Calculated properties

As1 In3 P1 Sb1 (P3m1, No. 156) by PET-OMat-S (machine-learned potential) (remark: without LO-TO splitting) → top zone-centre optical mode 286 cm-1
Co1 Ir1 Ni1 (P3m1, No. 156), +1.5% [0001]/[11-20] shear strain by PBEsol (remark: doubtful) → net magnetic moment μ 0.00 μ_B/atom
Co1 Si1 Ti1 (P-62m, No. 189), -1.5% [0001] uniaxial strain by PBEsol → V/N 12.6 Å³ per atom
ZrTaCSi (R3m), at 4 GPa by PBE → V/N 14.8 Å³ per atom
Ga6AlP3As4 (R3m), -3% uniaxial strain along [11-20] by PBEsol → unit cell dimension a 3.934 Å, lattice constant c 67.85 Å, ρ 4.685 g/cc, mean nearest-neighbor separation 2.382 Å, distance from gallium to the closest atom in its first coordination shell 2.352 Å, maximum distance from Ga to its first-shell neighbors 2.447 Å
In2GeSiO7 (Cm), -2.25% biaxial strain in the (001) plane by HSE06@PBE → calculated minimum direct band gap 4.506 eV
B2 nickel monoaluminide (Pm-3m, No. 221), at p = 12 GPa by SCAN → V/N 10.9 Å³ per atom [experiment: NiAl (Pm-3m) at ambient pressure: volume 11.96 Å³/atom (diffraction)]
AuBiTeSe (R3m) by PBE → ΔHf -0.11 eV atom⁻¹
ordered InP0.5As0.5 (P-4m2, No. 115) by r²SCAN+D4 → V/N 26.8 Å³ per atom
TaNbMo3Mn (R3m) by MACE-MPA-0 (machine-learned potential) (remark: without LO-TO splitting) → top zone-centre optical mode 226 cm-1
Hf2Y (R-3m) by PET-MAD-S 1.6 (machine-learned potential) → G_VRH 43.19 GPa, aggregate Young's modulus Y (VRH) 104.8 GPa, elastic stiffness coefficient c11 125.4 GPa, elastic stiffness coefficient c12 37.78 GPa, elastic stiffness coefficient c13 21.42 GPa, elastic stiffness coefficient c33 135.3 GPa
ordered Cd0.5Zn0.5Te (Pmn21, No. 31), (001) biaxial strain, ε∥ = +2%, ε⊥ = 0 by MACE-MPA-0 (machine-learned potential) → E_strain 7.597 meV per atom, mean in-plane stress σ∥ (positive = tensile) 1.750 GPa
cobalt aluminide (P213, No. 198), in the unit cell of CoSi by PBE → calculated band-gap energy 0.00 eV [experiment: unstrained CoAl (Pm-3m): band gap 0 eV (metallic, no gap)]
stannite-type copper manganese tin selenide, +1.8% [001]/[100] shear strain by PBE → net magnetic moment μ 0.59 μ_B/atom
O2 Pt1 Zn1 (P4/nmm, No. 129), (001) biaxial strain, ε∥ = -2.25%, ε⊥ = 0 by HSE06@PBE → calculated minimum direct band gap 2.296 eV
Hf1 S2 Se6 Sn3, nanosheet, +0.75% in-plane biaxial strain by r2SCAN → E_strain 1.139 meV per atom, mean normal membrane stress (tension positive) 0.621 N/m